Calculated properties

* orthorhombic Sc$_5$Ge$_2$Te$_2$ [Cmce], Sn$_{Ge}$ center, 1 in 8: r²SCAN+SOC density of states within about 0.4 eV of the Fermi energy 0.792 states/eV per atom
* PdAu2Al6 [Immm], (100) surface, 8.5 Å film: r²SCAN+SOC density of states within about 0.2 eV of the Fermi energy 0.421 states/eV per atom
* tetragonal Cu$_7$Ag$_3$ [P4/mmm], (101) surface plane, 5.6 Å film: LDA (remark: doubtful: it includes the strain energy of another functional's geometry) specific surface energy 1.74 J/m2
* rhombohedral FeInB$_2$O$_6$ [R$\bar{3}$], Al$_{In}$ center, 1 in 4: vdW-DF (remark: not the ground state; doubtful: it includes the strain energy of another functional's geometry) substitution energy -3.18 eV
* rhombohedral SnLiS$_2$ [R$\bar{3}$m], (10$\bar{1}$0) surface plane, 6.5 Å film: LDA (remark: doubtful: it includes the strain energy of another functional's geometry) specific surface energy 0.52 J/m2
* rhombohedral Zn$_2$Hg$_3$Te$_5$ [R3m], (11$\bar{2}$0) surface plane, 6.7 Å film: HISS electron affinity χ 3.71 eV
* Y6PtIn2 [P-62m], Zr substituting for Y (14-fold site), 1 in 18: PET-OMAD-S (machine-learned potential) substitution energy 0.30 eV
* cubic Cr$_4$MnMgSe$_8$ [F$\bar{4}$3m], neutral V$_{Cr}$ center, 28-atom cell, from the pure elements: HSE06 (remark: doubtful: it includes the strain energy of another functional's geometry) energy of formation 5.15 eV
* monoclinic Cu$_6$PdPt$_5$ [P2/m], (001) surface plane, 13.0 Å film: r²SCAN+D3(BJ)-ATM calculated band gap 0.00 eV
* tetragonal Pd$_{12}$TiLa$_3$ [P4/mmm]: r²SCAN unit-cell parameter a 4.133 Å, cell length c 16.45 Å
* monoclinic MnOF$_2$ [P2$_1$/c], (010) surface plane, 7.4 Å film: HSE06 magnetization M 1.00 μB/atom
* trigonal Ga$_4$NP$_2$Sb [P3m1], (11$\bar{2}$0) surface plane, 7.6 Å film: GGA-PBEsol electron affinity χ 4.20 eV
* Al3PAsSb [C222]: HSE06 calculated maximum gap around the Fermi energy 1.562 eV, calculated energy gap between occupied and unoccupied states 1.562 eV
* Te6As3P5 [Pm]: HSE06+D3(BJ) (remark: doubtful: it includes the strain energy of another functional's geometry) formation energy per atom 0.20 eV atom⁻¹
* Co2GaGe [Fm-3m], (110) surface, 6.1 Å film: GGA-PBEsol specific surface energy 1.23 J/m2
* TiSn2PtSe8 [P3m1]: PBEsol+DMFT largest screened d-shell local moment in the paramagnetic phase 0.075 μ_B, largest unscreened (instantaneous) d-shell local moment 1.444 μ_B
* orthorhombic Hf$_4$Cu$_4$Ge$_2$Si$_2$BiSb$_3$ [Fmm2]: LDA (remark: doubtful: it includes the strain energy of another functional's geometry) energy relative to the composition-weighted average of Hf$_2$Cu$_2$GeSiSb$_2$ and Hf$_2$Cu$_2$GeSiBi$_2$ in their P$\bar{4}$m2 forms 2.014 meV atom⁻¹
* tetragonal Co$_2$LaAs$_2$ [I4/mmm]: optB86b-vdW (remark: doubtful: it includes the strain energy of another functional's geometry) formation energy per atom -0.77 eV atom⁻¹
* orthorhombic PtOF$_2$ [Pca2$_1$], 2D slab, 2 layers: rVV10 electron effective mass 2.76 m0
* rhombohedral CuPt$_4$Se$_8$ [R$\bar{3}$m], neutral Cu$_{Se}$ center (3-fold site), 26-atom cell, from the pure elements: GGA-PBEsol energy of formation 2.27 eV
* scheelite WSrO$_4$, Cu$_{W}$ center, 1 in 8: r²SCAN+rVV10 net magnetic moment of the simulation cell (spin only) 5 μ_B, largest atomic spin magnetic moment 0.981 μ_B
* L12 Pb$_3$U, (111) surface plane, 10.9 Å film: PBEsol+SOC (remark: not the ground state; doubtful) calculated band gap 0.00 eV; vs experiment: bulk Pb3U (Pm-3m): band gap 0 eV (a metal, no gap)
* CaZnPH [P63mc], (11-20) surface, 7.9 Å film: HSE06 electron affinity χ 2.35 eV
* tetragonal Au$_2$GdSi$_2$ [P4/nmm], neutral V$_{Si}$ center (5-fold site), 30-atom cell, from the pure elements: GGA-PBEsol (remark: doubtful) energy of formation 1.53 eV
* tetragonal AlNiS$_2$ [I$\bar{4}$2d], (110) surface plane, 7.3 Å film: GGA-PBEsol average nearest-neighbor distance ⟨d$_{NN}$⟩ 2.204 Å, vertical distance between the film's topmost and bottommost nuclei 6.346 Å, minimum atomic pair distance r$_{min}$ 2.147 Å
* AlZn$_2$Pd$_6$La$_3$, thin (10$\bar{1}$0)-oriented layer, about 10 Å thick (on the ordered crystal's own axes), with Y for the outermost La: AM05 (remark: doubtful: the cells may differ in a second way, such as a distortion that only some of them made, so their differences needn't come from the stated change) density of states within about 0.2 eV of the Fermi energy 0.463 states/eV per atom
* monoclinic AlZnCa$_6$ [C2/m], neutral V$_{Ca}$ center (13-fold site), 32-atom cell: r²SCAN mean outward NN displacement Δr around the defect 0.013 Å, displacement d$_{max}$ of the most displaced host atom 0.561 Å
* monoclinic SnAl$_2$ZnN$_4$ [Pm], Bi$_{Sn}$ center, 1 in 4: LDA net magnetic moment of the simulation cell (spin only) 0.969 μ_B, largest atomic spin magnetic moment 0.340 μ_B
* TaNb2O6 [P42/mnm], (001) surface, 8.7 Å film: HSE06 (remark: doubtful: it includes the strain energy of another functional's geometry) specific surface energy 1.13 J/m2
* orthorhombic GaAu$_5$Sc$_6$ [Cmmm], (010) surface plane, 14.3 Å film: GGA-PBEsol WF 3.76 eV
* orthorhombic InHg$_2$RbTe$_4$ [I222]: GGA-PBEsol hole eff. mass (directional harmonic avg.) 0.875 m0, polycrystalline shear modulus in the Voigt-Reuss-Hill approximation 7.65 GPa, Young's modulus (Voigt–Reuss–Hill average) 19.58 GPa, Poisson's ratio ν$_H$ in the Hill approximation 0.280, polycrystalline longitudinal sound velocity 2.006 km s⁻¹
* CoIn8 [P-62m]: LDA (remark: doubtful: it includes the strain energy of another functional's geometry) formation energy per atom 0.04 eV atom⁻¹